{"compound": "ordered WSe1.5Te0.5", "system": "freestanding sheet", "method": "HSE06@PBE", "remark": "doubtful", "electron affinity χ [eV]": 3.01}
{"compound": "AsGa3P2", "space_group": "P3m1", "system": "+1.6% biaxial strain in the (0001) plane", "method": "PBEsol", "CBM effective mass [m0]": 0.18}
{"compound": "3R-MoSe2", "space_group": "R3m", "method": "GLLB-SC", "theoretical smallest direct gap [eV]": 1.856, "observed": "MoSe2 (P63/mmc): smallest direct gap = 1.54 eV (spectroscopic ellipsometry)"}
{"compound": "ordered Sc0.5In0.5N", "space_group": "C2/m", "system": "+1% biaxial strain in the (001) plane", "method": "PBEsol", "average volume per atom [Å³ per atom]": 12.1}
{"compound": "Al3Ga2In3P8", "space_group": "Cm", "system": "+1.5% biaxial strain in the (001) plane, other dimensions held", "method": "PBEsol", "theoretical band-gap energy [eV]": 1.28}
{"compound": "Hf2O8SiSn", "space_group": "Imm2", "method": "HSE06@PBE", "theoretical band-gap energy [eV]": 4.37}
{"compound": "pre-perovskite O3PbTi", "space_group": "I4/m", "method": "PBE0", "theoretical smallest direct gap [eV]": 4.414}
{"compound": "Cd3Ta", "space_group": "Pm-3m", "system": "+1% biaxial strain in the (001) plane, other dimensions held", "method": "r2SCAN", "density of states N(E) averaged over approximately EF ± 0.2 eV [states/eV per atom]": 0.362, "average Fermi velocity [10⁵ m/s]": 5.431, "total energy per atom referenced to zero strain [meV/atom]": 2.399, "average in-plane stress (tensile positive) [GPa]": 2.359}
{"compound": "SrPbHf2O6", "space_group": "P4/mmm", "system": "on the lattice of SrPbTi2O6", "method": "HSEsol", "theoretical band-gap energy [eV]": 4.95}
{"compound": "Al5InP6", "space_group": "Cm", "system": "on the lattice of InGa5P6", "method": "r2SCAN", "mean NN distance [Å]": 2.371, "average distance from the Al site to its 4 nearest neighbors [Å]": 2.374}
{"compound": "AuGaSeTe", "space_group": "P4/mmm", "method": "MACE-MPA-0 (machine-learned potential)", "softest optical mode frequency at q = 0 (negative if unstable) [cm⁻¹]": -51.78}
{"compound": "AgAuPd2", "space_group": "C2/m", "method": "PBE", "remark": "without LO-TO splitting", "highest Γ-point phonon frequency [cm⁻¹]": 188}